Computed values

YFeO3 in P63/mmc, (0001) biaxial strain, ε = +4.5% by DFT-PBEsol (remark: not the ground state) → net magnetic moment μ 0.81 μB per atom
Co3Ni4Cu3 in P3m1, (0001) biaxial strain, ε = +1% by DFT-r2SCAN → density of states N(E) averaged over approximately E_F ± 0.2 eV 0.756 states/eV per atom, spin polarisation of the electronic states near the Fermi level -59.34 %, maximum local spin moment 2.026 μB, strain energy per atom 3.087 meV per atom, mean in-plane stress σ_∥ (positive = tensile) 4.295 GPa
Ba4Cd3Mn2As6 in Cmcm by DFT-PBE → ΔE_f -0.63 eV atom⁻¹
C40 WSi2 by DFT-PBE → cell volume per atom 13.7 Å^3/atom; vs expt.: WSi2 (I4/mmm): volume = 13.48 Å³/atom (diffraction)
hexagonal close-packed Al by vdW-DF-C09 → cell volume per atom 16.5 Å^3/atom; vs expt.: Al (Fm-3m): volume = 16.41 Å³/atom (diffraction)
HgMg2SeTe2 in P3m1, (0001) biaxial strain, ε = +1.2% by DFT-PBEsol → calculated band gap E_g 0.37 eV
MnNi2Ge in Fm-3m, on the lattice of MnNi2Sb by DFT-PBEsol → compression modulus 93 GPa
Pt3IrAl4 in R3, -1% [0001] uniaxial strain by PET-MAD-S 1.6 (machine-learned potential) → cell volume per atom 14.3 Å^3/atom
Ga2NP in P3m1, +3% biaxial strain in the (0001) plane, other dimensions held by DFT-PBEsol → mean nearest-neighbour distance 2.111 Å, shortest P–neighbor distance in the first coordination shell 2.282 Å, largest P–ligand distance in the first coordination shell 2.393 Å
TaNbP2 in Pmm2, -1% uniaxial strain along [010] by DFT-PBEsol → strain energy per atom 1.364 meV per atom, stress along the uniaxial loading direction (positive for tension) -2.654 GPa
SnSi4C3Ge2 in P3m1 by GFN1-xTB (tight binding) → cell volume per atom 15.5 Å^3/atom
Ge, sheet by RPBE (remark: doubtful) → work function Φ 4.70 eV
Sb2MnO5 in Cmc21 by PBE+U → length of lattice vector a 13.97 Å, b-axis length 5.775 Å, unit cell dimension c 5.439 Å
ordered AlAs0.5Sb0.5 in P3m1 by LDA+SOC → compression modulus 64 GPa
FeMn2Ni in P4/mmm by DFT (LDA) → elastic modulus C13 230.6 GPa, elastic modulus C33 502.6 GPa, elastic modulus C44 233.3 GPa, polycrystalline Poisson's ratio ν (Hill average) 0.267, polycrystalline P-wave velocity 7.704 km s⁻¹, aggregate shear-wave velocity V_S 4.347 km s⁻¹
Ni3Fe in R-3m, +2% biaxial strain in the (0001) plane by LAK → net magnetic moment μ 1.27 μB per atom; vs expt.: unstrained Ni3Fe (Pm-3m): saturation moment per atom = 1.183 μB (magnetic induction)
WReS4 in P21/m by r2SCAN+D3(BJ) → calculated band gap E_g 0.00 eV
HfMoN2 in P-6 by DFT-PBE → cell volume per atom 11.6 Å^3/atom
AgBr in F-43m by GFN1-xTB (tight binding) → effective mass of electrons 0.67 m_0; vs expt.: AgBr (Fm-3m): electron mass = 0.287 m_e
cubic Sr2NiWO6 in Fm-3m by DFT (LDA) (remark: doubtful: the run may have ended in a false, metastable or unconverged electronic or spin state) → cell volume per atom 11.6 Å^3/atom; vs expt.: Sr2NiWO6 (I4/m): volume = 12.22 Å³/atom (diffraction)
InPN2 in P3m1 by DFT-PBE → cell volume per atom 14.0 Å^3/atom
Zr2CN in R-3m by DFT-PBEsol → cell volume per atom 12.3 Å^3/atom
VPtSe2Te2 in Pm by PBE+D3(BJ) → calculated band gap E_g 0.00 eV
8H-SiC, +0.75% [11-20] uniaxial strain by GFN1-xTB (tight binding) → hole eff. mass (directional harmonic avg.) 0.913 m_0, strain energy per atom 0.693 meV per atom, stress along the uniaxial loading direction (positive for tension) 2.616 GPa; vs expt.: unstrained SiC (4H, P63mc): hole mass = 1 m_e (300 K)